Simulation summary

Compound & Symmetry & experiment & Method & Result \\
\hline
Na2BaO & I4/mmm, no. 139 & - & r2SCAN meta-GGA & formation energy -1.4 eV per atom \\
PbSnO3 & P63mc & PbSnO3 (Fd-3m): volume 15.39 Å³/atom (diffraction) & r2SCAN meta-GGA & volume 18 Å³ per atom \\
ZrGe3 & Cmcm & - & r2SCAN meta-GGA & volume 18 Å³ per atom \\
Lu2W3O12 (lutetium tungstate) & R-3c, no. 167 & - & HSE06 hybrid DFT & computed band gap 6.2 eV \\